Calculated properties

| Formula | Space group | Case | Theory | Remark | Result | experiment |
|---|---|---|---|---|---|---|
| Cu$_{5}$Sn | R32 | - | PET-OMat-S (machine-learned potential) | - | ΔH$_{f}$ 0.02 eV atom⁻¹ | - |
| Mg3CuS3Se | Cm | - | PET-MAD-S 1.6 (machine-learned potential) | - | ΔH$_{f}$ -1.20 eV atom⁻¹ | - |
| Hf$_{2}$NbN$_{3}$ | Immm | - | rev-vdW-DF2 | doubtful: it includes the strain energy of another functional's geometry | ΔH$_{f}$ -1.70 eV atom⁻¹ | - |
| Rb$_{2}$Au$_{2}$Se$_{3}$S | Amm2 | - | WC | - | ΔH$_{f}$ -0.57 eV atom⁻¹ | - |
| Ba$_{3}$HfSn$_{2}$O$_{9}$ | P-3m1 | - | PBEsol | without LO-TO splitting | highest Γ-point phonon frequency 778 cm^-1 | - |
| Zr$_{2}$NiSb | Amm2 | - | r2SCAN+rVV10 | - | volume 19.6 Å³/atom | - |
| Ti$_{6}$W$_{3}$NiPd$_{2}$ | Immm | - | PBEsol | - | longitudinal sound velocity v$_{l}$ (polycrystalline) 5.438 km s⁻¹; polycrystalline transverse sound velocity 2.852 km s⁻¹; Debye temperature from elastic constants 386.5 K | - |
| Mg$_{2}$AgInTe$_{4}$ | I-42m | - | PBEsol | - | volume 33.2 Å³/atom | - |
| Ga$_{3}$P$_{2}$As | P3m1 | +3% biaxial strain parallel to (0001) | r2SCAN0 | - | theoretical lowest direct band-gap energy E$_{dir}$ 2.483 eV | - |
| LiAlSe2 (lithium aluminum selenide) | I-42d, #122 | using the LiAlS2 cell parameters | r2SCAN | - | ε(0) 6.5 | - |
| CaInAl | P-62m | - | PBEsol | - | lowest ω$_{opt}$(Γ) (< 0 if imaginary) 82.32 cm^-1; 300 K lattice-scattering resistivity in the basal plane 44.03 μΩ·cm; phonon-limited resistivity along the c axis at 300 K 24.87 μΩ·cm; dimensionless electron–phonon coupling λ$_{el}$-ph 0.426; electronic mean free path ℓ at 300 K 6.848 nm | - |
| MgGa2SeSTe2 | P1 | - | r2SCAN | without LO-TO splitting | highest Γ-point phonon frequency 324 cm^-1 | - |
| SrCaPd$_{2}$Si$_{2}$ | P4mm | - | HSE06 | - | volume 21.9 Å³/atom | - |
| CdZn$_{6}$S$_{7}$ | R3m | - | MACE-MPA-0 (machine-learned potential) | - | elastic stiffness coefficient c$_{44}$ 23.23 GPa; Poisson's ratio (Hill) 0.318; longitudinal sound velocity v$_{l}$ (polycrystalline) 5.027 km s⁻¹; polycrystalline transverse sound velocity 2.597 km s⁻¹; Debye temperature from elastic constants 313.8 K | - |
| Cd$_{8}$Se$_{3}$Te$_{5}$ | P3m1 | - | PET-OMAD-S (machine-learned potential) | - | volume 31.9 Å³/atom | - |
| trirutile ZnTa$_{2}$O$_{6}$ | - | - | OFR2 | - | electron effective mass m* 0.94 m₀ | - |
| SrCaHgF$_{6}$ | Imm2 | - | PBEsol | - | relative permittivity ε$_{r}$ (electronic contribution, averaged over directions) 2.715; n$_{avg}$ (long-wavelength limit, mean over directions) 1.648 | - |
| MgGaPd$_{2}$ | Fm-3m | - | HSE06 | - | lowest ω$_{opt}$(Γ) (< 0 if imaginary) 111.1 cm^-1 | - |
| LaAgIn$_{5}$ | P4/mmm | - | HSE06 | - | elastic stiffness coefficient c$_{33}$ 90.47 GPa; elastic stiffness coefficient c$_{44}$ 16.07 GPa; Poisson's ratio (Hill) 0.316; longitudinal sound velocity v$_{l}$ (polycrystalline) 3.335 km s⁻¹; polycrystalline transverse sound velocity 1.731 km s⁻¹; Debye temperature from elastic constants 194.7 K | - |
| KBO$_{2}$ | I-42d | - | PBEsol | - | volume 9.9 Å³/atom | KBO2 (R-3c): volume 14.37 Å³/atom (diffraction) |
| ScInSb2Se6 | Pm | - | mBJ | - | electron effective mass m* 0.54 m₀ | - |
| NbTiMo$_{4}$ | P3m1 | - | r2SCAN | - | volume 15.9 Å³/atom | - |
| cubic HgTe | F-43m | - | r2SCANh | - | theoretical lowest direct band-gap energy E$_{dir}$ 0.197 eV | band gap 0.0 eV (zincblende, 298 K, zero-gap, direct) |
| SrMg$_{2}$N$_{2}$ | P-3m1 | uniaxial strain ε = +1.5% along [1-100] | AM05 | - | energy difference ΔE with respect to the unstrained lattice 1.563 meV per atom; tension-positive uniaxial stress 2.425 GPa | - |
| wurtzite ZnS | P63mc | -2.4% uniaxial strain along [11-20] | r2SCAN | - | unit cell dimension a 3.808 Å; c 6.268 Å; crystallographic density D$_{x}$ 4.181 g/cm^3; mean nearest-neighbour distance 2.322 Å; smallest first-neighbour distance of zinc 2.322 Å; maximum first-shell bond length around zinc 2.331 Å | unstrained ZnS (wurtzite 2H, P63mc): a = 3.81, c = 6.24 Å, density 4.09 g/cm³ (X-ray density) |
| VAu4 | I4/mmm | +3% biaxial strain in the (001) plane, other dimensions held | PBEsol | - | lowest ω$_{opt}$(Γ) (< 0 if imaginary) 40.37 cm^-1 | - |
| BaSiTeO$_{6}$ | P-6c2 | - | LDA | doubtful: it includes the strain energy of another functional's geometry | ΔH$_{f}$ -2.52 eV atom⁻¹ | - |
| BaCaSb | P4/nmm | - | PBEsol | - | volume 35.6 Å³/atom | - |
| Lu$_{6}$N$_{3}$S$_{2}$O | C2/m | - | r2SCAN | - | crystallographic density D$_{x}$ 10.71 g/cm^3; mean nearest-neighbour distance 2.392 Å; unit cell dimension a 6.004 Å; cell length b 10.38 Å; c 6.156 Å; lattice parameter β (conventional cell) 108.8 degrees | - |
| CaTiPt$_{2}$Ga | I-4m2 | - | OFR2 | - | D(E) averaged from about 0.2 eV below to about 0.2 eV above E$_{F}$ 0.861 states/eV per atom | - |
| BaSr$_{2}$CaTe$_{4}$ | Cmmm | - | DD-RSH-CAM+SOC | - | theoretical E$_{g}$ 2.41 eV | - |
| ordered CdS0.2Se0.2Te0.6 | #160 | uniaxially strained by -0.8% along [0001] | HSE06 | - | volume 31.9 Å³/atom | - |